Calculated properties

formula, symmetry, case, functional, remark, calculated VBM–CBM gap [eV], lab value
AlN, Fm-3m, "-3% uniaxial strain along [110], other dimensions held", HSE12, -, 6.3, "unstrained AlN (wurtzite, P63mc): band gap = 6.23 eV (direct)"
SiBi4Te7, P-3m1, (0001) in-plane biaxial strain of +1.5%, LC-ωPBE, -, 4.5, -
Ti5MoCu4, P4/mmm, -, DFT (PBEsol), -, 0.0, -
MgHg7S5Se3, P3m1, -, r2SCAN meta-GGA, -, 0.0, -
C6H8N2, P21/c, -, DSH, -, 5.9, -
Co2AgSi4, R-3m, -, r2SCAN meta-GGA, -, 0.0, -
C4H4Cl2, P-1, at 4.5 GPa, sX-LDA, -, 2.6, -
AlB3N2P2, -, sheet, GW (G₀W₀@r2SCAN), -, 3.5, -
Sr6CSeCl6, P4/mmm, in the Sr6CTeCl6 lattice, r2SCAN meta-GGA, -, 0.0, -
Y3PbC, Pm-3m, -, HSE06 hybrid DFT, -, 0.0, -
Hg5ZnSe5Te, P3, (0001) in-plane biaxial strain of +3%, HSE06 hybrid DFT, -, 0.2, -
Sn3C2, I-4m2, -, HSE06 hybrid DFT, -, 0.0, -
Cu2ZnSiSSe3, Cm, "Cm ordering, 67% unlike pairs", evGW0@r2SCAN, -, 1.5, -
Cu2CdSnS3Se, Cm, "Cm ordering, 67% unlike pairs", r2SCAN-L, doubtful: the gap is so narrow that the bands may be crossed or inverted, 0.1, -
Ta3B2, P4/mbm, (110) in-plane biaxial strain of -4.5%, HSE06 hybrid DFT, -, 0.0, -
URuIn5, P4/mmm, -, HSEsol, not the ground state, 0.0, -
FeCo6Pd, Pmm2, -, optB88-vdW, -, 0.0, -
chalcopyrite copper aluminum disulfide, -, (110) in-plane biaxial strain of -2%, HSE06 hybrid DFT, -, 3.0, unstrained CuAlS2 (I-42d): band gap = 3.5 eV (optical absorption and thermoreflectance)
AuRhGeS4, Imma, (100) in-plane biaxial strain of -0.75%, DFT (PBEsol), -, 0.4, -
TiW3S4Se4, P3m1, -, r2SCAN+D3(BJ), -, 0.0, -
Ge2ZnS2Te, P-3m1, -, r2SCAN meta-GGA, -, 0.0, -
PbCuSeF, P4/nmm, -, DD-r2SCANH, -, 1.6, -
Hf3SnO8, Cmmm, -, GW (G₀W₀@r2SCAN), -, 3.7, -
V2WSi6, C222, -2% uniaxial strain parallel to [001], HSE06 hybrid DFT, -, 0.0, -
C10H4Cl5NO2S, P-1, "-3% strain along [001], no Poisson relaxation", BEEF-vdW, -, 2.2, -
BaRu2Ga5, Immm, (001) in-plane biaxial strain of +1%, r2SCAN meta-GGA, -, 0.0, -
Li2MnCl4, I-4, -, TASK, -, 5.5, -
tetragonal molybdenum dioxide, -, (110) in-plane biaxial strain of -0.75%, r2SCAN meta-GGA, -, 0.0, -
GdSn3, P4/mmm, -, MS0, -, 0.0, -
indium antimonide, P42/mnm, -, HSE06 hybrid DFT, -, 0.3, "InSb (zincblende, F-43m): band gap = 0.18 eV (298 K)"
LuSiNO2, Imma, in the LuTiNO2 lattice, B1WC, -, 2.6, -
OsGaO4, P21/c, (100) in-plane biaxial strain of -1%, DFT (PBEsol), -, 0.0, -